First-principles data

According to rigid-ion Morse (force field), ordered Mg0.5Zn0.5O [P-4m2] (under an applied pressure of 5 GPa) has a V/N of 11.5 Å3/atom.
At the DFT (PBEsol) level, ordered Ge0.2Si0.8 [R3m] ((0001)-plane biaxial strain: +1.5%, cell clamped out of plane) shows a hole effective mass (harmonic mean over directions) of 0.196 m₀, an E(ε) − E(0) of 6.110 meV/atom and a mean biaxial stress (tension positive) of 3.158 GPa.
At the DFT-LDA level, MnS (manganous sulfide) [Cmc21] (+1.5% uniaxial strain parallel to [100]) (remark: doubtful) shows a hole effective mass (harmonic mean over directions) of 1.097 m₀.
At the DFT (PBE) level, LiC [Immm] ((001) plane strained biaxially by -2%) shows a conduction-band effective mass of 0.59 m₀.
According to DFT (r2SCAN), ordered Zr0.5Ti0.5Si2 [Amm2] ((001) plane strained biaxially by +3%) has a density of states within about 0.2 eV of the Fermi energy of 0.248 states/eV per atom.
At the DFT (PBE) level, CoErSb2 [Cmcm] (remark: 4f levels left out) shows a calculated gap between occupied and unoccupied bands at the sampled k-points (may overestimate the band gap, reported as 0 below 0.1 eV) of 0.00 eV.
According to DFT (PBE), TaHf5CN5 [P3m1] (under an applied pressure of 8 GPa) has a density of states within about 0.4 eV of the Fermi energy of 0.284 states/eV per atom.
According to hybrid DFT (HSE06), MoSnSe2S2 [P-6m2] has a calculated band gap of 0.00 eV.
At the DFT (PBE) level, V2Ni5Ge5 [Cmcm] shows a cell length a of 5.045 Å, a lattice parameter b of 10.32 Å and a unit-cell edge length c of 12.45 Å.
According to DFT-LDA, ZnMg2STe2 [P3m1] has a conduction-band effective mass of 0.12 m₀.
At the PET-OMAD-S (machine-learned potential) level, a two-dimensional (2D) nanosheet of Bi2SrO4 (biaxial in-plane strain ε = -0.75%) shows an E(ε) − E(0) of 0.404 meV/atom and an average in-plane stress σ2D (+ tensile, − compressive) of -0.470 N/m.
At the PBE+D3(BJ) level, zinc-blende ZnS [F-43m] shows a calculated minimum direct band gap of 1.969 eV. When it is measured, the band gap is 3.66 eV (zincblende, 300 K, direct).
According to revPBE, rock-salt zirconium(IV) carbide has a V/N of 13.2 Å3/atom. In experiments on ZrC (Fm-3m), the volume is 12.98 Å³/atom (298 K, diffraction).
At the PBE+D3(BJ) level, MoN [I4/mmm] shows a V/N of 11.5 Å3/atom. Experimentally, MoN (P63mc) has a volume of 10.01 Å³/atom (diffraction).
According to DFT (PBE), Cs2O (dicesium oxide) [R-3m] (-3% uniaxial strain parallel to [1-100]) has an E(ε) − E(0) of 2.029 meV/atom and an axial stress under uniaxial loading (tensile positive) of -0.521 GPa.
According to DFT (PBE), Mg14SiPb [Amm2] has a density of 2.639 g/cm³, a mean nearest-neighbor separation of 3.083 Å, a cell length a of 10.12 Å, a lattice parameter b of 6.595 Å, a unit-cell edge length c of 10.85 Å and an average of the 12 shortest interatomic distances from the Pb site of 3.181 Å.
According to PET-OMat-S (machine-learned potential), Cd3Hg3SeTe5 [P3m1] has a V/N of 35.6 Å3/atom.
According to WC, ordered RbBr0.75Cl0.25 [Im-3m] (lattice fixed to that of Cs4Br3Cl) has a calculated band gap of 3.80 eV.
At the r2SCAN+rVV10 level, MoAs (molybdenum monoarsenide) [I41md] ((001) plane strained biaxially by -0.5%) shows a density of states within about 0.2 eV of the Fermi energy of 0.649 states/eV per atom and a mean Fermi velocity ⟨vF⟩ of 3.610 10⁵ m/s.
At the HSE06@PBE level, ordered Ge0.5Si0.5O2 [P21] ((001) plane strained biaxially by -1.5%) shows a calculated band gap of 6.11 eV.
According to PBE0, rock-salt caesium chloride has a calculated band gap of 6.92 eV. In the lab, CsCl (Pm-3m) shows a band gap of 8.3 eV.
At the AM05 level, NbVO4 [Cmmm] shows a density of states within about 0.2 eV of the Fermi energy of 0.577 states/eV per atom, a spin polarization P close to the Fermi level of 83.48 % and a maximum local spin moment of 1.523 μ_B.
According to DFT (PBE), NiCoWMn [Fmmm] has an electronic density of states at the Fermi level N(EF) of 1.302 states/eV per atom.
At the HSE06@PBE level, ordered Ba0.5Sr0.5ZrO3 [P4/mmm] ((001) plane strained biaxially by +1%) shows a calculated band gap of 5.04 eV.
According to AM05, CaIn2Sn [P4/mmm] has a density of states within about 0.2 eV of the Fermi energy of 0.455 states/eV per atom.
According to MACE-MPA-0 (machine-learned potential), a two-dimensional (2D) nanosheet of ZrSe2 (zirconium(IV) selenide) (uniaxial strain εxx = -2.4%, x ∥ shortest lattice vector) has an E(ε) − E(0) of 4.839 meV/atom and a uniaxial membrane stress (negative in compression) of -1.557 N/m.
According to r2SCAN+D3(BJ), ordered AlP0.75As0.25 [Cm] has a V/N of 20.8 Å3/atom.
According to Stillinger-Weber (force field), Hg5SeTe4 [R3m] has a VRH shear modulus G of 15.06 GPa, a Hill Young's modulus EH of 40.55 GPa, an elastic tensor component C11 of 66.15 GPa, an elastic tensor component C12 of 34.22 GPa, an elastic tensor component C13 of 31.62 GPa and an elastic tensor component C33 of 68.29 GPa.
At the rev-vdW-DF2 level, ordered Sn0.5Ge0.5S0.25Se0.75 [Pm] (+1.2% uniaxial strain parallel to [100]) shows a calculated minimum direct band gap of 0.859 eV.
At the SevenNet-0 (machine-learned potential) level, CoWGe [P-62m] shows an E_form of -0.09 eV per atom.
According to DFT (r2SCAN), Sb2GaAs3 [I-4m2] (remark: doubtful: it includes the strain energy of another functional's geometry) has an E_form of 0.12 eV per atom.
According to DFT (PBE), a two-dimensional (2D) nanosheet of W3S5Te (remark: doubtful) has an ionization potential of 5.04 eV.